Simulation summary

orthorhombic La<sub>2</sub>Ag<sub>3</sub>Cu<sub>3</sub>Al<sub>4</sub> intermetallic (#38) / MACE-MPA-0 (machine-learned potential) / volume: 19.0 A^3/atom
trigonal Al<sub>3</sub>NPAs (#156) / GGA-PBEsol / volume: 17.6 A^3/atom
monoclinic Ta<sub>2</sub>HfNbV<sub>2</sub>C<sub>4</sub> (#6) / AM05 / volume: 12.0 A^3/atom
trigonal Sn<sub>3</sub>SSe<sub>2</sub> (#164) / GGA-PBE / volume: 26.7 A^3/atom
orthorhombic Y<sub>2</sub>Sc<sub>5</sub>AlN<sub>8</sub> (yttrium scandium aluminum nitride) (#21) / SCAN / volume: 11.9 A^3/atom
LiNbO3-type ZnGeO<sub>3</sub> (#161), (10-10)-plane biaxial strain: +1% / DFT-LDA / volume: 9.4 A^3/atom
orthorhombic MgCd<sub>2</sub>SSe<sub>2</sub> (#44) / AM05 / volume: 26.5 A^3/atom
α-Co (#194), at p = 6 GPa / r2SCAN meta-GGA / volume: 10.3 A^3/atom; vs experiment: Co (P63/mmc) at ambient pressure: volume = 11.07 Å³/atom (diffraction)
hexagonal CaPd<sub>5</sub> intermetallic (#191), (0001)-plane biaxial strain: -0.8% / GGA-PBEsol / volume: 17.3 A^3/atom; vs experiment: unstrained CaPd5 (P6/mmm): volume = 16.15 Å³/atom (diffraction)
hexagonal ZrHfInC (zirconium hafnium indium carbide) (#187) / GGA-PBEsol / volume: 17.5 A^3/atom
orthorhombic ScHf<sub>2</sub>V intermetallic (#25) / GGA-PBE / volume: 20.7 A^3/atom
orthorhombic GaAlAsBi (#24), (001)-plane biaxial strain: -1% / GGA-PBEsol / volume: 26.7 A^3/atom
rhombohedral YAlO<sub>3</sub> (yttrium aluminum oxide) (#148), at p = 2 GPa / AM05 / volume: 11.2 A^3/atom; vs experiment: YAlO3 (P63/mmc) at ambient pressure: volume = 12.34 Å³/atom (diffraction)
AlBP2 (P-4m2) / GGA-PBEsol / volume: 15.7 A^3/atom
Ba2 Hf1 Te6 Zr1 (P-3m1, no. 164), P = 3 GPa / PET-OMat-S (machine-learned potential) / volume: 32.3 A^3/atom
tetragonal Hf<sub>3</sub>SnO<sub>8</sub> (hafnium tin oxide) (#121) / GGA-PBEsol / volume: 11.0 A^3/atom
monoclinic In<sub>8</sub>P<sub>5</sub>As<sub>3</sub> (#6), ε_[100] = +0.8%, uniaxial / GGA-PBE / volume: 27.7 A^3/atom
rhombohedral Zr<sub>3</sub>Sn<sub>3</sub>N<sub>8</sub> (zirconium tin nitride) (#166) / PET-OMat-S (machine-learned potential) / volume: 13.8 A^3/atom
monoclinic Ga<sub>2</sub>Al<sub>3</sub>NP<sub>4</sub> (#8), (100)-plane biaxial strain: -1.5% / PET-OMAD-S (machine-learned potential) / volume: 17.5 A^3/atom
orthorhombic TiSiO<sub>4</sub> (#65), (001)-plane biaxial strain: +1% / r2SCAN meta-GGA / volume: 9.2 A^3/atom
monoclinic Cu<sub>2</sub>ZnSnSSe<sub>3</sub> (#8), (001)-plane biaxial strain: +1% / PBE+D3 / volume: 22.6 A^3/atom
zinc-blende CoN, ε_[111] = -2.4%, uniaxial / DFT-LDA / volume: 9.0 A^3/atom
trigonal Si<sub>2</sub>CGe (#156), at p = 12 GPa / GFN1-xTB (tight binding) / volume: 15.3 A^3/atom
hcp Sn (P63/mmc), at 4.5 GPa / BLYP / volume: 28.4 A^3/atom; vs experiment: Sn (I41/amd) at ambient pressure: volume = 27.05 Å³/atom (diffraction)
orthorhombic BiOCl (#62) / PBE+D3(BJ) / volume: 19.4 A^3/atom; vs experiment: BiOCl (P4/nmm): volume = 18.49 Å³/atom (293 K, diffraction)
cubic Li<sub>3</sub>Zn intermetallic (#225) / vdW-DF2 / volume: 15.9 A^3/atom
orthorhombic SiO<sub>2</sub> (#46), ε_[100] = -1%, uniaxial / GGA-PBEsol / volume: 18.2 A^3/atom; vs experiment: unstrained SiO2 (P3221): volume = 12.56 Å³/atom (298 K, diffraction)
tetragonal AgAuO (silver gold oxide) (#123), at p = 2.5 GPa / GGA-PBEsol / volume: 15.2 A^3/atom
tetragonal Ba<sub>2</sub>TiSnO<sub>6</sub> (barium titanium tin oxide) (#123), ε_[001] = +1%, uniaxial / r2SCAN meta-GGA / volume: 13.5 A^3/atom
orthorhombic Nb<sub>3</sub>MoO<sub>8</sub> (niobium molybdenum oxide) (#65), (100)-plane biaxial strain: -2% / GGA-PBEsol (remark: doubtful) / volume: 11.1 A^3/atom
GaScO3 (C2/m) / SevenNet-0+D3(BJ) (machine-learned potential) / volume: 11.9 A^3/atom
monoclinic Sc<sub>4</sub>InAl<sub>2</sub>GaN<sub>8</sub> (#10), ε_[010] = -1%, uniaxial / GGA-PBEsol / volume: 10.4 A^3/atom